amorphous InGaZnO<sub>4</sub> with a low mass density of 5.24 g cm⁻³, In atom (bonded to 5 O; 2.64 Å from the defect) at an O vacancy holding two H (charge +2; as one H on metal and a hydroxyl; the missing O was bonded to 2 In and 2 Zn; nearest metals In at 2.0 Å, In at 2.2 Å, Zn at 2.2 Å, Zn at 2.3 Å and Ga at 3.4 Å) by LAK on r²SCAN geometries (remark: such values missed their lab check, which had only other elements; a learned potential made the glass) -> nuclear quadrupole interaction constant C_Q(¹¹⁵In) -219 MHz
bare Ru(0001), reaction [C5H6O2]H* + HfCp(NMe2)3 → [C5H6O2]Hf(C5H5)(NMe2)2* + HNMe2 (HfCp(NMe2)3 = (cyclopentadienyl)tris(dimethylamido)hafnium) at a full inhibitor layer of acetylacetone (enol) (bound by Hacac → C5H7O2* + ½ H2; 2.5 per nm²), 1.57 nm² cell, gas at 10 Pa by transition-state theory on rev-vdW-DF2//r²SCAN+rVV10 (remark: not checked against measurements; with estimated vibrations) -> log10 of net reaction events per site per second at 150 °C, disregarding competing reactions -4.9, log10 of net reaction events per site per second at 250 °C, disregarding competing reactions -5.3, log10 of net reaction events per site per second at 350 °C, disregarding competing reactions -5.5
gas-phase dissociative ionization e⁻ + MgH(NMe2) → MgH + NMe2⁺ + 2 e⁻ by r²SCAN-D4//ωB97X-D3(BJ) (remark: not checked against measurements; a ground state's spin is unsure; the ion is taken intact, though it has a lower isomer) -> minimum energy thermochemically required for the reaction at 0 K 11.23 eV
monoclinic ZrO<sub>2</sub>, Mn on the Zr site, charge-state-specific ground-state geometry by hybrid DFT (HSE06) (remark: the supercell may bias an open shell's anisotropy; not checked against measurements) -> change in defect formation energy at -1.5% volumetric strain under hydrostatic deformation, charge state 0 -109 meV, change in defect formation energy at +1.5% volumetric strain under hydrostatic deformation, charge state 0 114 meV, E<sub>form</sub>(ε<sub>biax</sub> = -2%) − E<sub>form</sub>(ε<sub>biax</sub> = 0), (001) plane, q = 0 -392 meV, E<sub>form</sub>(ε<sub>biax</sub> = +2%) − E<sub>form</sub>(ε<sub>biax</sub> = 0), (001) plane, q = 0 318 meV, ΔE^f (q = 0, σ ∥ [100], ε = -1%) -31 meV, ΔE^f (q = 0, σ ∥ [100], ε = +1%) 35 meV
Si(110) surface with its remaining dangling bonds terminated by H, reaction GaCl3(g) → GaCl2* + Cl* (dissociative adsorption) at two bonded surface atoms (bare Si and bare Si), 1.25 nm² slab cell by rev-vdW-DF2//r²SCAN+rVV10 (remark: not checked against measurements) -> reaction energy from separated reactants to product -2.67 eV
anatase TiO<sub>2</sub>(101) fluorinated to 10.3 F per nm², reaction Ti(CH3)3* + F* + CH4(g) → Ti(CH3)4* + HF(g) at a top Ti atom (originally bonded to 4 O and 2 F), lateral cell area of 1.16 nm² by rev-vdW-DF2//r²SCAN+rVV10 (remark: not checked against measurements; a state may be metastable) -> reaction energy of the ligand's uptake 2.36 eV
the gas-phase dissociation SOF2⁻ → SOF + F⁻ by ωB97M-V//ωB97X-D3(BJ) (remark: not checked against measurements) -> energy of dissociation at 0 K 1.79 eV
gas-phase reaction SiF(CH3)3 → Si(CH2)(CH3)2 + HF by transition-state theory on CCSD(T)//PBE0-D3(BJ) with Lindemann falloff (remark: the same calculation in ωB97M-V missed its lab check on main-group rates; the saddle lies below the separated products) -> log10(k/s⁻¹) at 300 °C and 100 Pa N<sub>2</sub> -18.1
a free-standing (011) film of 8 cation layers cut from polar orthorhombic (Pca21) HfO2, polar axis c, with 1 × (Cl⁻ added on the positive face and H⁺ added on the negative face) per 37 Å² cell by HSE06 on r²SCAN+rVV10 geometries (remark: not checked against measurements; sensitive to the arrangement of H; the k-mesh can miss a band edge) -> ionisation energy E<sub>I</sub> on the P+ side 9.07 eV, ionisation energy I of the surface with negative bound charge 6.18 eV, E<sub>ea</sub> (positively polarised face) 4.19 eV, E<sub>ea</sub> (negatively polarised face) 1.31 eV, calculated band gap E<sub>g</sub> (counting any surface states) 4.87 eV
TiPt8 (I4/mmm) by RPBE -> a-axis lattice constant 8.4615 Å, c-axis lattice parameter 3.962 Å; vs experiment: a = 8.312, c = 3.897 Å (diffraction)
SeCl<sub>2</sub>⁻ formation by electron attachment to gas-phase SeCl<sub>3</sub> with loss of a neutral chlorine atom by CCSD(T)//ωB97X-D3(BJ) (remark: not checked against measurements) -> minimum energy thermochemically required for the reaction at 0 K -1.42 eV
reaction Al(CH3CH(CH2)CH3)3* → Al(CH3CH(CH2)CH3)2* + CH3CH(CH2)CH3* on Al-terminated γ-TiAl(110) by r²SCAN+rVV10//rev-vdW-DF2 (remark: the same calculation in rev-vdW-DF2 missed its lab check; the slab's lower magnetic state isn't used) -> barrier height from the adsorbed reactant to the transition state 0.12 eV, saddle-point energy with respect to the gaseous reactant -1.17 eV
amorphous SiO<sub>2</sub> with 4.1 OH groups/nm², Ta atom (in Cl3Ta; bonded to 3 Cl, and to 2 O of the surface) of the adsorbed product of the step O-H* + O-TaCl4* → (O)2TaCl3* + HCl (earlier: TaCl5 binds at O-H and loses Cl as HCl), at a coverage of 0.69/nm² by HSE06 ΔSCF on r²SCAN+rVV10 geometries (remark: not checked against measurements; one small patch, and a learned potential made the glass; the surface is metastable, as it has a lower form; the product may have lower forms; less sure for a transition metal in a compound) -> Ta 4f7/2 BE shift from Ta with 5 bonded Cl neighbors in TaCl<sub>5</sub> vapor -0.54 eV
amorphous InZnO_x (In/Zn = 1/1), O atom (bonded to 2 In and 2 Zn; 2.79 Å from the defect) at an O vacancy holding two H (charge +2; as one H on metal and a hydroxyl; the missing O was bonded to 2 In and 1 Zn; nearest metals Zn at 1.9 Å, In at 2.0 Å, In at 2.3 Å, In at 3.2 Å and In at 3.4 Å) by HSE06 on r²SCAN geometries (remark: such values missed their lab check; a learned potential made the glass; the sign means little, as η is near 1) -> C_Q (e²qQ/h) of ¹⁷O 2.77 MHz
amorphous MgSiO3, reaction Si-O + NH3 → Si-NH2 + H-O of one molecule with one Si-O bond, at one 1.65 Å bond picked for a low transition state, with the attacked Si bonded to 4 O, and the leaving O to 1 Si and 2 Mg at angles of 93° and 113° to the bond by PBE0-D3(BJ) on r²SCAN+rVV10 geometries (remark: barely checked against measurements; a learned potential made the glass; other bonds change too; probably about 0.2 eV too low, to judge by coupled cluster on molecules; the search is unsure in glasses with a metal; the highest of 2 saddles; includes the molecule's move from another atom, where it may react more easily) -> barrier height from the molecule's lowest-energy configuration adjacent to the bond 1.96 eV
the aqueous cleavage of the Si-C bond of Si(OH)3-CH3 (a cluster model of a low-k organosilicate) by HF with H3O⁺, 3 further explicit waters, etchant at 1 mol/L, its parts already together, associative path by LC-ωPBE-D3(BJ)/SMD//B3LYP-D4 (remark: this method missed its lab check) -> ΔG‡(25 °C, largest rise from reactants or any earlier minimum) 160.4 kJ/mol, log₁₀(k<sub>TST</sub>/s⁻¹) per bond (25 °C, [preassociated etchant] = 1 M) -15.3
the reaction CH3Cl* → CH3* + Cl* on Si-terminated PtSi(011) (axes b < a < c) by rev-vdW-DF2 (remark: not checked against measurements) -> energy of reaction with all species adsorbed separately -2.62 eV
ruthenium interstitial in amorphous HfSiO<sub>4</sub>, charge q = -1, E<sub>F</sub> − E<sub>VBM</sub> = E<sub>g</sub>/2, mean of the per-cell minimum-energy sites by DFT (r2SCAN) (remark: not checked against measurements; a learned potential made the glass) -> solution energy referenced to bulk Ru 4.44 eV, solution energy relative to a free Ru atom -1.83 eV
Ta<sub>2</sub>Si (I4/mcm, tetragonal), jump of one matrix tantalum atom into an adjacent vacant tantalum site, migration path of 2.85 Å, initial-to-final site vector (0.33, -0.33, 0) in crystal coordinates by RPBE (remark: not checked against measurements) -> migration energy E<sub>m</sub> 1.35 eV
wet-etch step in which aqueous OH⁻ and N(CH<sub>3</sub>)<sub>4</sub>⁺ together break the Si-O bond of the SiO<sub>2</sub> model SiF<sub>3</sub>-OSiH<sub>3</sub>, 3 additional explicit water molecules, 1 M preassociated etchant, alternative associative pathway, not the lowest path found by LC-ωPBE-D3(BJ)/SMD//B3LYP-D4 (remark: this method missed its lab check; rough, as a constrained structure stands in for a saddle) -> ΔG‡(25 °C, largest rise from reactants or any earlier minimum) 81.6 kJ/mol
clean GaN(0001) with N adatoms, strained by +3.0% in its plane, reaction 2 N (adatoms) → N2(g) (desorption of a group V dimer) at two adatoms in neighbouring hollows (bare N and bare N), not counting the cost of moving one adatom there from the 2×2 pattern, 1.11 nm² cell by transition-state theory on rev-vdW-DF2//r²SCAN+rVV10 (remark: not checked against measurements; a spin crossing wasn't calculated; the surface rearranged as it relaxed) -> log10 k (k in s⁻¹) at 700 °C 1.4, log10 k (k in s⁻¹) at 900 °C 3.5, log10 k (k in s⁻¹) at 1100 °C 5.0
gas-phase dissociative electron attachment e⁻ + TaCl4(OEt) → TaCl3(OEt)⁻ + Cl by r²SCAN-D4//ωB97X-D3(BJ) (remark: not checked against measurements) -> minimum energy thermochemically required for the reaction at 0 K 2.62 eV
amorphous GaZnO_x (Ga/Zn = 1/5), O atom (bonded to 3 Zn; 2.86 Å from the defect) at an O vacancy holding one H (charge +1; as H on metal; the missing O was bonded to 4 Zn; nearest metals Zn at 1.7 Å, Zn at 2.1 Å, Zn at 2.8 Å, Zn at 3.2 Å and Zn at 3.6 Å) by DFT (r2SCAN) (remark: not checked against measurements; a learned potential made the glass; includes a lasting rearrangement of the glass; without the cell's charged background, about 0.2 eV higher per unit of positive charge; with the core hole its sign may differ) -> initial-state O 1s core-level binding energy shift relative to the O average in the defect-free film -0.57 eV, O 1s binding energy shift in the initial-state approximation, relative to the same atom without the defect 0.35 eV
gas-phase dissociative ionization e⁻ + Sn(vinyl) → Sn⁺ + C2H3 + 2 e⁻ by ωB97M-V//ωB97X-D3(BJ) (remark: not checked against measurements) -> minimum energy thermochemically required for the reaction at 0 K 9.69 eV